First-principles data

According to r2SCAN+rVV10, the W18PdS35(11-20) surface [#156] has an E_surf of 2.2 J/m^2. At the HSE level, MgLi6Te4 [#137] shows a calculated minimum direct band gap of 3.33 eV. At the r²SCAN level, Bi2Pt9Tm [#164] (remark: 4f moments left out) shows a magnetic moment per atom of 0.0 Bohr magnetons per atom. At the HSE level, NbLu3O7 [#1] shows a calculated energy band gap of 4.5 eV. In experiments on NbLu3O7 (alloy, Fm-3m), the band gap is 3.8 eV (absorption edge in optical transmission). According to r²SCAN, the AlHfSi(010) surface [#63] (slab: large) has an E_ads(H) from r2SCAN of 0.06 eV. According to r²SCAN, NGO [#62] (remark: without LO-TO splitting) has a highest-frequency Γ mode without LO–TO splitting of 687 1/cm. According to r²SCAN, BaHo3(OH)10F·H2O [#1] has a formation energy from the elements of -2.1 eV/atom. According to r²SCAN, the high-pressure cubic palladium(II) fluoride(100) surface has an E_surf of 0.9 J/m^2. At the r²SCAN level, SrBaO2 [#166] shows a compression modulus of 83 GPa. At the r²SCAN level, the (201) surface of PdInSn [Cmce] shows an E_surf of 0.8 J/m^2. According to G0W0 with spin-orbit coupling, Sr8O7 [#225] has a calculated energy band gap of 1.8 eV. According to r²SCAN, TiAlLaSrO6 [#216] has an elastic shear modulus of 125 GPa and a tensile modulus of 310 GPa. At the r2SCANh level, Cu14In6Ga7IrO28 [P-3] shows a magnetic moment per atom of 0.0 Bohr magnetons per atom. At the r²SCAN level, the Pt2CuO6(110) surface [#58] (slab: large) shows a NH3 adsorption energy (r2SCAN) of -2.37 eV. At the r²SCAN level, GaCoMo [#216] shows a formation energy from the elements of -0.1 eV/atom. At the derived from HSE06, and from the study of doping limits (r2SCAN, against HSE06's band edges) level, AgRbTe [#51] shows a width of the Fermi-level window between the doping limits of 1.30 eV. At the r²SCAN level, CoY3Si3I [#160] shows a density of 5.06 g/cm³, an E_compound − E_competing phases of 207 meV per atom, a cohesive energy of 4.83 eV/atom and an electronic density of states at the Fermi level N(EF) of 0.45 per eV per atom. According to r²SCAN, Nd2O2Se [P-3m1] (no spin) has a formation energy from the elements of -3.3 eV/atom. According to r2SCAN+rVV10, the (230) surface of Hg4TeS3 [Pmn21] has an E_surf of 0.3 J/m^2. According to the study of a defect (r2SCAN, against HSE06's band edges), hydrogen at an interstitial site in Cu3AgI4 [#31] has a defect formation energy for a midgap Fermi level, minimized over the allowed atomic chemical potentials of 1.34 eV. At the r²SCAN level, In2CdSe2S2 [#216] shows a formation energy from the elements of -0.8 eV/atom. At the r²SCAN level, KBa23Bi15O64S [#160] shows a mean atomic volume of 18 Å^3/atom. At the r²SCAN level, the neutral oxygen vacancy in LuNaO2 [#166] (O-rich chemical potentials) shows a formation enthalpy of 7.1 eV. At the r2SCAN+rVV10 level, Lu3Cu3Sb4 [I-43d] shows a mean atomic volume of 21 Å^3/atom. At the r2SCAN+rVV10 level, Mg3Se2S [#71] shows a density of 3.76 g/cm³, an E_compound − E_competing phases of 10 meV per atom and a cohesive energy of 3.86 eV/atom. According to r2SCAN+rVV10, Nb4Sn3PbO12F4 [#1] has a density of 6.00 g/cm³, an E_compound − E_competing phases of 13 meV per atom and a cohesive energy of 5.86 eV/atom. At the r2SCAN+rVV10 level, LiTlCd2Se4 [I-42m] shows an elastic shear modulus of 13 GPa and a tensile modulus of 36 GPa. At the r²SCAN level, the MgGeV2O8(110) surface [#12] shows an ionisation energy of 7.0 eV. At the r²SCAN level, Sc4KAs2Te3 [#194] shows a mean atomic volume of 26 Å^3/atom. At the r²SCAN level, Mg3S3Cl4 [#8] shows a magnetic moment per atom of 0.0 Bohr magnetons per atom. According to r2SCAN+rVV10, CdCu2SiS4 [#82] has a magnetic moment per atom of 0.0 Bohr magnetons per atom. At the r²SCAN level, the PtZn2O4(22-1) surface [#8] (remark: may be polar) shows an E_surf of 1.5 J/m^2.